DFT results

With DFT-HSE06, we obtain for monoclinic Ta2Cr2C3 (C2/m) a computed band gap of 0.0 eV. With HISS, we obtain for the cubic Ti6CSb2 (101) surface (Fm-3m) (14.3-Å-thick slab) a work function of 4.2 eV. Calculations on the monoclinic In3Se2S2 (110) surface (C2/m) (3.7-Å-thick slab) with DFT-PBEsol yield a work function of 5.3 eV. Calculations on TiNbMo2N4 (P-6m2) with DFT-PBEsol yield a density of electronic states g(E) within roughly 0.2 eV on either side of the Fermi level of 0.404 states/eV per atom, a polycrystalline shear modulus in the Voigt-Reuss-Hill approximation of 239.5 GPa, a modulus of elasticity (Hill average) of 583.0 GPa, an elastic stiffness coefficient c11 of 607.3 GPa, an elastic stiffness coefficient c12 of 179.1 GPa and an elastic stiffness coefficient c13 of 186.0 GPa. With DFT-PBEsol, we obtain for a neutral iron vacancy defect in tetragonal Fe4ScSi2 (P42/mnm) (28-atom cell, μi = μi(pure element)) a formation energy of 2.1 eV. Calculations on tetragonal AlNb2Ta (P4/mmm) with r2SCAN+SOC yield a density of electronic states g(E) within roughly 0.2 eV on either side of the Fermi level of 0.601 states/eV per atom. With PBE0, we obtain for orthorhombic Sn2Ca12SiGeO4 (Pmm2) (remark: doubtful: it includes the strain energy of another functional's geometry) an excess enthalpy over a mechanical mixture of Pmma Ca6SnGeO2 and Pmma Ca6SnSiO2 of 0.002 meV atom⁻¹. Calculations on a neutral Ti vacancy in ScTiN (Pnma) (24-atom cell) with DFT-HSE06 yield a density of electronic states g(E) within roughly 0.4 eV on either side of the Fermi level of 0.537 states/eV per atom. With SevenNet-l3i5 (machine-learned potential), we obtain for a neutral nitrogen vacancy defect (site 7 of 8) in triclinic Nb5Ta2HfN8 (P1) (32-atom cell, μi = μi(pure element)) a formation energy of 2.0 eV. With DFT-r2SCAN, we obtain for E-phase NiTiSi a crystallographic density Dx of 5.744 g/cm^3, a mean NN distance of 2.385 Å, a lattice parameter along the a axis of 6.131 Å, a b-axis lattice constant of 3.644 Å, a lattice parameter c of 6.970 Å and a mean Ni–neighbor distance (4 nearest neighbors) of 2.315 Å. Experiment gives NiTiSi (Pnma) a = 6.139 Å (powder, Guinier X-ray diffraction, on the paper's own axes). With DFT-HSE06, we obtain for tetragonal BiGaPt2Zr2 (I-42d) an electron band mass of 0.71 m0. With HISS, we obtain for Zr3Nb2N5 (C2/m) a density of electronic states g(E) within roughly 0.2 eV on either side of the Fermi level of 0.240 states/eV per atom. With PET-OMat-S (machine-learned potential), we obtain for a neutral Ga-on-Ir antisite (4-fold site) in Ca2Ir3ZnGa4 (P-4m2) (30-atom cell, from the pure elements) a formation energy of 0.3 eV. With DFT-r2SCAN, we obtain for Si3GeC4 (Amm2) an electron band mass of 0.36 m0. Calculations on a potassium dopant on a barium site in orthorhombic SnHgBaS4 (Ama2) (1 out of 4) with PET-MAD-S 1.6 (machine-learned potential) yield a substitutional energy of 3.4 eV. Calculations on the lutetium cobalt oxide perovskite (100) surface (5.4-Å-thick slab) with DFT-r2SCAN yield a CBM depth below vacuum of 4.4 eV.